Computed values

EuMnSb$_2$ (I4/mmm, No. 139) was studied in PET-OMat-S (machine-learned potential) (remark: not the ground state), where its modulus of rigidity (Hill average) equals 24.88 GPa, its Young's modulus E in the Hill approximation equals 50.08 GPa, its elastic stiffness constant C$_{11}$ equals 57.36 GPa, its elastic stiffness constant C$_{12}$ equals 14.61 GPa, its elastic stiffness constant C$_{13}$ equals 0.06 GPa and its elastic stiffness constant C$_{33}$ equals 25.57 GPa.

A nanosheet of ordered W$_{0.75}$Mo$_{0.25}$Se$_2$ (on the lattice of W3MoS8) was studied in HSE06@PBE, where its ionisation energy equals 5.2 eV.

Within DFT-PBEsol, ilmenite-type LiAsO$_3$ (+0.8% biaxial strain in the (0001) plane) is found to have a volume per atom of 10 A^3/atom. As measured, unstrained LiAsO3 (R-3) has a volume of 9.48 Å³/atom (diffraction).

Within rigid-ion Morse (force field), MgZnSnO$_4$ (Imma, No. 74) (+2.4% biaxial strain in the (001) plane) is found to have a volume per atom of 11 A^3/atom.

Within DFT-r2SCAN, SrMn2BiO6 (I4mm) (-1.2% uniaxial strain along [100]) is found to have a density of states N(E) averaged over approximately E$_F$ ± 0.2 eV of 0.111 states/eV per atom, a spin polarization near E$_F$ of 100 %, a largest atomic spin magnetic moment of 2.955 Bohr magnetons, a strain energy per atom of 1.217 meV/atom and a uniaxial stress σ (positive in tension) of -2.996 GPa.

Within DFT-PBEsol, LaIrIn$_5$ (P4/mmm, No. 123) is found to have a volume per atom of 24 A^3/atom.

GaZrTaO$_6$ (P4$_2$nm, No. 102) (at 7.5 GPa) was studied in DFT-PBE, where its conduction-band effective mass equals 0.88 m₀.

Ir$_6$PbGe (P$\bar{6}$m2, No. 187) was studied in DFT-PBE, where its formation energy equals 0.3 eV atom⁻¹.

Within DFT (LDA), PbFCl-type ZrOS (-3.6% biaxial strain in the (110) plane) is found to have a theoretical E$_g$ (direct) of 0.606 eV.

Pb6C5Ge (P3m1) was studied in DFT (LDA), where its density of states N(E) averaged over approximately E$_F$ ± 0.4 eV equals 0.256 states/eV per atom.

In2Ga3P3As2 (Cm) was studied in DFT-PBE, where its v$_L$ (polycrystal) equals 4.905 km/s, its polycrystalline transverse sound velocity equals 2.841 km/s and its Debye temperature (elastic) equals 323.9 K.

Within MACE-MPA-0 (machine-learned potential), Fe (Fm-3m) is found to have a volume per atom of 10 A^3/atom. When Fe (Im-3m) is measured, the volume is 11.84 Å³/atom (diffraction).

YTaO$_4$ (P$\bar{4}$m2, No. 115) (at 3 GPa) was studied in DFT-PBEsol, where its lattice constant a equals 3.541 Å, its lattice constant c equals 5.280 Å, its theoretical density equals 8.375 g/cm³, its average nearest-neighbor distance equals 2.096 Å, its d$_{min}$(Ta–first shell) equals 2.025 Å and its longest Ta–X distance (X = first-shell neighbor) equals 2.251 Å. As measured, YTaO4 (phase not stated) at ambient pressure has a density of 7.5 g/cm³ (Nb-activated phosphor).

ZrWN$_2$ (P$\bar{6}$m2, No. 187) was studied in DFT-PBE, where its lattice constant a equals 2.970 Å, its lattice constant c equals 5.783 Å, its theoretical density equals 11.39 g/cm³, its average nearest-neighbor distance equals 2.194 Å, its d$_{min}$(W–first shell) equals 2.142 Å and its longest W–X distance (X = first-shell neighbor) equals 2.142 Å.

HfTi3Si2Ge2 (Pm) (-2.25% biaxial strain in the (001) plane) was studied in RPBE, where its density of states N(E) averaged over approximately E$_F$ ± 0.2 eV equals 0.339 states/eV per atom.

SrRuO$_3$ (P4/mbm, No. 127) was studied in SCAN, where its density of states N(E) averaged over approximately E$_F$ ± 0.2 eV equals 0.225 states/eV per atom and its largest atomic spin magnetic moment equals 1.386 Bohr magnetons. Experimentally, SrRuO3 (Pnma) has an ordered moment of 1.4 μB (for Ru, neutron powder diffraction).

Sc$_2$MnRh$_5$B$_2$ (P4/mbm, No. 127) was studied in DFT-PBE, where its lattice constant a equals 9.338 Å and its lattice constant c equals 3.084 Å. In experiments on Sc2MnRh5B2 (P4/mbm), a = 9.371, c = 3.059 Å (diffraction).

ordered Sn$_{0.25}$Si$_{0.75}$ (R3m, No. 160) was studied in DFT-PBEsol, where its volume per atom equals 23 A^3/atom.

SbSeBr (Pnma, No. 62) was studied in PBE+D3(BJ), where its lowest optical phonon frequency at Γ (imaginary shown as negative) equals 24.96 cm^-1.

Within WC, a sheet of SnSe (remark: doubtful) is found to have a conduction-band effective mass of 0.12 m₀.

LaCeB$_8$C$_4$ (I4/mmm, No. 139) was studied in PET-OMat-S (machine-learned potential), where its volume per atom equals 9 A^3/atom.

Within LAK, TiO$_2$ (P3$_2$21, No. 154) (-1.6% biaxial strain in the (0001) plane) is found to have a strain energy per atom of 2.279 meV/atom and an average in-plane stress (σ$_{xx}$ + σ$_{yy}$)/2 (tensile > 0) of -1.003 GPa.

ordered Cd$_{0.5}$Zn$_{0.5}$O (P3m1, No. 156) (at 5 GPa) was studied in DFT-PBEsol, where its volume per atom equals 13 A^3/atom.

NbAs (I4$_1$md, No. 109) was studied in MACE-MPA-0+D3(BJ) (machine-learned potential), where its modulus of rigidity (Hill average) equals 107.0 GPa, its Young's modulus E in the Hill approximation equals 279.0 GPa, its elastic stiffness constant C$_{11}$ equals 402.3 GPa, its elastic stiffness constant C$_{12}$ equals 205.6 GPa, its elastic stiffness constant C$_{13}$ equals 170.4 GPa and its elastic stiffness constant C$_{33}$ equals 281.3 GPa.